Computed values

Within r2SCAN+D4, Zr<sub>2</sub>NbI<sub>6</sub> (P-1) (remark: the crystal is unstable) is found to have an energy required to liberate iodine as a solid of 0.71 eV per I atom. K<sub>4</sub>MnMo<sub>3</sub>O<sub>12</sub> (P-1) was studied in r2SCAN+U, where its volumetric mass density equals 3.25 g/cm3 and its energy relative to the most stable decomposition products equals -3 meV/atom. As measured, VB (Cmcm) has a density of 5.6 g/cm³. VB (Pnma) (spin polarisation off) was studied in DFT-r2SCAN, where its volumetric mass density equals 5.70 g/cm3, its atomisation energy per atom equals 6.34 eV atom⁻¹ and its DOS(E<sub>F</sub>) equals 0.239 per eV per atom. Ac<sub>2</sub>NCl<sub>3</sub> (Ibam) was studied in r2SCAN+rVV10, where its volumetric mass density equals 6.02 g/cm3 and its atomisation energy per atom equals 5.33 eV atom⁻¹. Within DFT-r2SCAN, LiPrPtSn (P6<sub>3</sub>mc) is found to have an average volume per atom of 21.8 Å³/atom. RaBaPb (Pm) was studied in r2SCAN+rVV10, where its heat of formation equals -0.67 eV atom⁻¹. CoFe<sub>2</sub>O<sub>2</sub>F<sub>4</sub> (P2<sub>1</sub>/c) was studied in r2SCAN+U, where its highest magnetic moment on any atom equals 3.84 Bohr magnetons, its μ<sub>0M</sub> equals 0.00 T and its magnetic energy difference ΔE = E<sub>other</sub> − E<sub>FM</sub> (lowest-energy other order) equals -151 meV per magnetic atom. Rb4Mn3F12 (Cmmm) was studied in r2SCAN+U (remark: the magnetic order is undecided), where its highest magnetic moment on any atom equals 4.20 Bohr magnetons, its μ<sub>0M</sub> equals 0.00 T and its magnetic energy difference ΔE = E<sub>other</sub> − E<sub>FM</sub> (lowest-energy other order) equals -17 meV per magnetic atom. Within DFT-HSE06, Bi(SO4)F (C2221) is found to have a computed bandgap energy of 4.84 eV. Within DFT-r2SCAN, Hf<sub>4</sub>N<sub>5</sub> (I4/m) is found to have a volumetric mass density of 11.53 g/cm3, an atomisation energy per atom of 7.34 eV atom⁻¹ and a DOS(E<sub>F</sub>) of 0.16 per eV per atom. LiInSn<sub>2</sub> (P4<sub>2</sub>/ncm) was studied in DFT-r2SCAN, where its volumetric mass density equals 5.25 g/cm3, its energy relative to the most stable decomposition products equals 100 meV/atom, its atomisation energy per atom equals 2.75 eV atom⁻¹ and its DOS(E<sub>F</sub>) equals 0.13 per eV per atom. As measured, the (211) surface of Nb (Im-3m) has a work function of 4.45 eV ((211) face). Within DFT-r2SCAN, bcc Nb(211) is found to have a work function of 3.81 eV. Within DFT-HSE06, Cs<sub>8</sub>I<sub>7</sub> (Fm-3m) is found to have a computed direct gap E<sub>g</sub>^dir of 1.25 eV. MgHfH6 (R3) was studied in DFT-r2SCAN, where its average volume per atom equals 6.8 Å³/atom. Within DFT-PBE, BaCrF<sub>4</sub> (I4/mcm) is found to have a volumetric mass density of 4.20 g/cm3 and an atomisation energy per atom of 4.86 eV atom⁻¹. NaCaSb (F-43m) was studied in DFT-HSE06, where its computed direct gap E<sub>g</sub>^dir equals 2.53 eV.